DFT results

Ga2SeS, neutral Se vacancy in a sheet, 36-atom cell by r2SCAN meta-GGA (remark: doubtful) -> valence band maximum below the vacuum level 5.74 eV
Cu3Pt (space group No. 221) by EAM (force field) -> volume per atom 11.8 Å³ per atom
TaNbMo2O8 (space group P-1) by PET-OMat-S (machine-learned potential) -> G_VRH 100.9 GPa, Hill-averaged Young's modulus 262.4 GPa, maximum phonon frequency at Γ (simulation cell) 734.3 cm⁻¹
matlockite-type BaFCl, O incorporated on the F sublattice (OF), 25% O by PBEsol+D3(BJ) -> total magnetic moment per cell 1 Bohr magnetons, maximum spin magnetic moment on a single atom 0.773 Bohr magnetons
Sc2PBr3 (space group No. 123), Se incorporated on the P sublattice (SeP), 1 in 4 by DFT (PBE) -> substitution energy E_sub -1.76 eV
(11-20) wurtzite BN surface, 10.2 Å film by DFT-LDA -> valence band maximum below the vacuum level 7.01 eV
(010) CuCoSi2 surface (space group No. 26), 5.8 Å film by SevenNet-0 (machine-learned potential) -> surface formation energy 1.40 J m-2
Ge2SSe (space group Cm), (010) surface, 7.7 Å film by DFT (PBEsol) -> valence band maximum below the vacuum level 4.90 eV; vs experimental value: Ge2SSe (alloy, Pnma): ionisation energy 5.6 eV (XPS)
Sn2CuO3 (space group P4/nmm), sheet, 1 layer by rev-vdW-DF2 -> cleavage energy 0.42 J m-2
ScAlN2 (space group Cm) by DFT (PBE) -> static relative permittivity 12.9
LaLuY2O6 (space group Cm) by MACE-MPA-0+D3(BJ) (machine-learned potential) -> elastic Debye temperature θ_D 359.2 K
(110) NaC surface (space group No. 142), 12.0 Å film by DFT (PBE) -> electron affinity χ 1.68 eV